Task: estimate the PBE0 result for Sr₂ZrTiO₆ (P4/mmm) (at 10 GPa).
Answer: computed lowest direct band-gap energy E_dir 4.799 eV

Task: estimate the PBE0 result for LiAlCl₄ (P4̄m2).
Answer: computed lowest direct band-gap energy E_dir 3.723 eV

Q: What does HSE06@PBE give for Pb₂SSe (P4/mmm) (+3% uniaxial strain along [001], other dimensions held)?
A: The computed lowest direct band-gap energy E_dir is 0.543 eV.
Experimentally, unstrained PbS0.5Se0.5 (alloy, Fm-3m) has a band gap of 0.33 eV (300 K).

Task: estimate the HSE06@PBE result for 3C-GaP (+0.8% biaxial strain in the (001) plane).
Answer: computed lowest direct band-gap energy E_dir 2.307 eV
Measurements on unstrained GaP (F-43m) find a smallest direct gap of 2.78 eV (E0 end point of the alloy series).